Calculated properties

TiGe2TaO6 (P4/mmm)
functional: DFT-PBEsol
volumetric mass density: 6.434 g/cm3
mean nearest-neighbour (NN) spacing: 2.055 Å
lattice parameter a: 3.943 Å
c-axis length: 7.802 Å
average of the 6 shortest interatomic distances from the Ti site: 1.950 Å

ordered Sc0.8In0.2N (#139), uniaxially strained by +3% along [110], zero transverse strain
functional: DFT-PBEsol
remark: doubtful: the gap is so narrow that the bands may be crossed or inverted
computed direct gap E_g,dir: 0.126 eV

gamma-Si3N4 (Fd-3m)
functional: DFT-PBE
computed band gap: 3.34 eV
expt.: band gap = 4.8 eV (cubic spinel, powder, soft X-ray absorption and emission spectroscopy)

Sn3SSeTe (#156)
functional: DFT-PBEsol
heat of formation: -0.39 eV per atom

W2MoN3 (#155), R32 atomic arrangement with 58% mixed pairs
functional: DFT-PBEsol
heat of formation: -0.38 eV per atom

Si4C3Ge (Pmm2), at 8 GPa
functional: GFN1-xTB (tight binding)
density of electronic states g(E) within roughly 0.2 eV on either side of the Fermi level: 0.146 states/eV per atom

Ba2FeWO6 (#139)
functional: PBE+U
lattice parameter a: 5.900 Å
c-axis length: 8.111 Å
expt.: a = 5.745, c = 8.111 Å (diffraction)

Ta3VS8 (#156)
functional: MACE-MPA-0 (machine-learned potential)
remark: doubtful: it includes the strain energy of another functional's geometry
heat of formation: -0.98 eV per atom

WPtS4 (#10), at 6 GPa
functional: DFT-PBEsol
lattice parameter a: 4.845 Å
cell parameter along the b axis: 3.313 Å
c-axis length: 6.193 Å
volumetric mass density: 8.477 g/cm3
mean nearest-neighbour (NN) spacing: 2.377 Å
average of the 6 shortest interatomic distances from the W site: 2.386 Å

orthorhombic silicon disulfide (#72)
functional: PBE+D3(BJ)
atomic volume: 23.7 Å³ per atom
expt.: volume = 24.96 Å³/atom (diffraction)

ordered Hf0.25Zr0.75O2 (#1)
functional: DFT-PBE
average electron effective mass: 1.63 m_e

SnCdTe2 (#166), same cell size and shape as SnZnTe2
functional: DFT-PBE
density of electronic states g(E) within roughly 0.2 eV on either side of the Fermi level: 0.251 states/eV per atom
average band velocity magnitude at E_F: 6.653 10⁵ m/s